DFT results

Within DFT (PBE), GeO₆SiW (space group P2, #3) ((001) plane strained biaxially by -1%) is found to have a calculated lowest direct band-gap energy E_dir of 0.944 eV.
Within B3LYP, Hf₃S₄Se₂ (space group P-3m1, #164) (P-3m1 ordered phase, 33% dissimilar pairs) is found to have a calculated lowest direct band-gap energy E_dir of 2.536 eV.
A freestanding sheet of MoS₄W (+1% in-plane uniaxial strain perpendicular to the shortest lattice vector) was studied in GFN1-xTB (tight binding), where its calculated lowest direct band-gap energy E_dir equals 1.701 eV.
Ag5SbS4 (space group Cmc21) (+2% biaxial strain in the (010) plane) was studied in HSE06@PBE, where its calculated lowest direct band-gap energy E_dir equals 1.315 eV. In experiments on unstrained Ag5SbS4 (stephanite, Cmc21), the band gap is 1.62 eV (powder, diffuse reflectance spectroscopy).
Within DFT (PBEsol), Hf2ZrTiO8 (space group C2/m) (-0.75% biaxial strain in the (001) plane) is found to have a calculated lowest direct band-gap energy E_dir of 2.421 eV.
AlInPSb (space group Pmm2, #25) was studied in HSE06@PBE, where its calculated lowest direct band-gap energy E_dir equals 0.842 eV.
O₆PbSrTiZr (space group P4mm, #99) (under uniaxial strain of -3% in the [001] direction) was studied in HSE06 hybrid DFT, where its calculated lowest direct band-gap energy E_dir equals 3.732 eV.
Al₂LaO₆Y (space group I-42m, #121) (under biaxial strain of -1.5% in the (001) plane, other dimensions fixed) was studied in HSE06@PBE, where its calculated lowest direct band-gap energy E_dir equals 5.365 eV.